DFT results

Mn2Ge in P63/mmc, hexagonal, Mn-site Pt (11-fold site), 1 in 24 / SevenNet-0 (machine-learned potential) / substitution energy: -0.4 eV
PdPt6Ru in P4/mmm, tetragonal, neutral Pt vacancy defect (next to 8 Pt and 4 Ru), 32-atom cell, from the pure elements / r2SCAN+SOC (remark: doubtful: it includes the strain energy of another functional's geometry) / formation energy E_f: 0.8 eV
VRh8, (100) film, about 8 Å thick ({110} on the underlying cubic axes), with Co for the outermost Rh / DFT-PBEsol (remark: doubtful) / workfunction: 4.5 eV
Ge2SbTe4 in C2/m, monoclinic / DFT-PBEsol / bulk modulus B: 38 GPa
Nb4VC2N3 in Amm2 / DFT-HSE06 / N(E) within ~0.4 eV of E_F: 0.402 states/eV per atom
ordered K2PtTe0.5Se1.5 in Cm, monoclinic / MS-PBEl / enthalpy of mixing ΔH_mix from the Immm end members K2PtTe2 and K2PtSe2: 10.38 meV per atom
InScTe2, (10-10)-oriented film, about 11 Å thick (on the ordered crystal's own axes), with Tl for the outermost In / DFT-r2SCAN / workfunction: 3.6 eV
Co6USc3Ge2 in P3m1, trigonal / DFT-r2SCAN / N(E) within ~0.4 eV of E_F: 0.977 states/eV per atom
Pd6CrMg in P4/mmm, tetragonal, neutral Mg vacancy defect, 32-atom cell, from the pure elements / DFT-HSE06 (remark: doubtful: it includes the strain energy of another functional's geometry) / formation energy E_f: 3.3 eV
Au3O4 in P21/c / SevenNet-l3i5 (machine-learned potential) / bulk modulus B: 64 GPa
CdCs2Te2 in Ibam, orthorhombic / DFT-PBEsol / formation energy from the elements: -0.9 eV/atom
GaAgBaGe2 in I-4m2, tetragonal / optB86b-vdW / N(E) within ~0.2 eV of E_F: 0.295 states/eV per atom
hexagonal tantalum disilicide(11-20) surface, 3.2 Å film / DFT-HSE06 (remark: doubtful) / N(E) within ~0.2 eV of E_F: 0.292 states/eV per atom
Mg2SeI2 in P-3m1 / DFT-r2SCAN / m_h* (harmonic average over directions): 0.553 mₑ
chromium antimony trisulfide (CrSbS3) in Pnma, orthorhombic, S-site P (next to 2 Cr and 1 Sb), 1 in 24 / DFT-PBEsol / net spin magnetic moment per cell: 23 μ_B / largest on-site spin moment: 2.683 μ_B
SnGe2SeTe2(010) surface in Cm, monoclinic, 4.2 Å film / optB86b-vdW / valence band maximum below the vacuum level: 4.7 eV
YZr5In6 in Immm, (001) surface, 13.4 Å film / DFT-PBEsol / surface formation energy: 1.4 J/m²
GaAuCr4C2(11-20) surface in P-6m2, hexagonal, 4.3 Å film / DFT-PBEsol / surface formation energy: 2.6 J/m²
ordered AgGe0.5Si0.5S2(110) surface in Pmn21, orthorhombic, 10.3 Å film / DFT-r2SCAN / surface formation energy: 0.2 J/m²
HgZn2SSe2 in Pm, Al substituting for Zn (site 2 of 4), 1 in 8 / DFT-PBEsol / substitution energy: 0.3 eV
PdPtTe3Se, neutral Se vacancy defect in a sheet, 24-atom cell / r2SCAN+rVV10 (remark: doubtful) / workfunction: 5.5 eV
TiSc2As3(110) surface in I4/mmm, tetragonal, 8.0 Å film / WC / N(E) within ~0.2 eV of E_F: 0.388 states/eV per atom
Ga7Fe5Zr in Cm, monoclinic / DFT-PBEsol / N(E) within ~0.4 eV of E_F: 0.638 states/eV per atom / degree of spin polarisation around E_F: -19.31 % / largest on-site spin moment: 2.198 μ_B
K2NaNbO4 in I-4, (100) surface, 5.7 Å film / DFT-HSE06 / calculated bandgap: 5.0 eV
RuPtNi2Al2 in P4mm, neutral Ru vacancy, 24-atom cell, from the pure elements / DFT-HSE06 (remark: doubtful: it includes the strain energy of another functional's geometry) / formation energy E_f: 0.9 eV
alpha-cristobalite GeO2 in P41212 / vdW-DF3-opt1 / calculated largest E_g near the Fermi energy: 3.179 eV / calculated HOMO-LUMO gap: 3.179 eV [measured: GeO2 (rutile, P42/mnm): band gap 4.68 eV (10 K, optical absorption)]
ordered InP0.6Sb0.4 in C2, monoclinic, neutral Sb vacancy defect, 30-atom cell / DFT-r2SCAN / calculated largest E_g near the Fermi energy: 0.519 eV / calculated HOMO-LUMO gap: 0.000 eV
Pt6FeV2(10-10) surface in P-62m, hexagonal, 6.4 Å film / DFT-r2SCAN (remark: not the ground state) / workfunction: 5.0 eV
barium magnesium tetrafluoride (BaMgF4) in Cmc21, orthorhombic, (010) face, 14.6 Å film / r2SCAN+SOC (remark: doubtful: it includes the strain energy of another functional's geometry) / surface formation energy: 0.4 J/m²
Zn5Sr in P6/mmm, hexagonal, Sr-site Zr, 1 in 6 / r2SCAN+D3(BJ) / N(E) within ~0.4 eV of E_F: 0.352 states/eV per atom
ordered RuSi0.75Ge0.25 in R3, rhombohedral / PBE0 (remark: doubtful: it includes the strain energy of another functional's geometry) / enthalpy of mixing ΔH_mix from the P213 end members RuSi and RuGe: 10.79 meV per atom
Bi2PtNi(10-10) surface in P-3m1, trigonal, 11.1 Å film / DFT-PBEsol / workfunction: 4.2 eV